Computed values

Formula; Symmetry; Case; Functional; Remark; Result; lab value
ordered Ba0.8Sr0.2O; I4/m, #87; shear strain of +1.12% between the [110] and [001] directions; MN15; -; calculated band gap 4.95 eV; -
GaAl2BN4; I-4, #82; under 6 GPa pressure; r2SCAN; -; "lattice constant a 4.197 Å; lattice constant c 8.317 Å; density 4.319 g/cm³; mean distance to the nearest neighbour 1.716 Å; shortest distance from N to its first shell of neighbours 1.613 Å; longest distance from N to its first shell of neighbours 1.613 Å"; -
ordered In0.4Ga0.4Al0.2P; I-4m2, #119; -; PET-OMat-S (machine-learned potential); -; "lowest optical phonon at the zone centre (negative if imaginary) 57.63 cm⁻¹; mean lattice thermal conductivity at 300 K 30.59 W/(m K); lattice thermal conductivity across the c axis at 300 K 35.71 W/(m K); mean lattice thermal conductivity at 300 K with a single isotope of each element 30.99 W/(m K)"; -
cooperite (PtS); -; ε_biax = -3% in the (100) plane; MS-PBEl; -; volume 17.9 Å³ per atom; unstrained PtS (P42/mmc): volume 18.36 Å³/atom (diffraction)
Pb3Ge5; Amm2, #38; -; PBEsol; without LO-TO splitting; highest zone-center phonon frequency 229 cm⁻¹; -
ordered Cs0.5K1.5S; P-4m2, #115; -; GAM; -; "hole mass (harmonic mean over directions) 2.559 m_e; shear modulus (Hill average) 6.36 GPa; Young's modulus (Hill average) 16.93 GPa; elastic constant C11 25.86 GPa; elastic constant C12 14.49 GPa"; -
CdZnTe2; Pmm2; -; r2SCAN; -; "lattice constant a 4.462 Å; lattice constant b 4.462 Å; lattice constant c 19.16 Å; density 5.655 g/cm³; mean distance to the nearest neighbour 2.719 Å"; -
AgCuIn2; I4/mmm, #139; -; r2SCAN; -; "density 8.860 g/cm³; mean distance to the nearest neighbour 2.951 Å; lattice constant a 4.328 Å; lattice constant c 8.025 Å; mean distance from the In site to its 12 nearest neighbours 2.987 Å"; -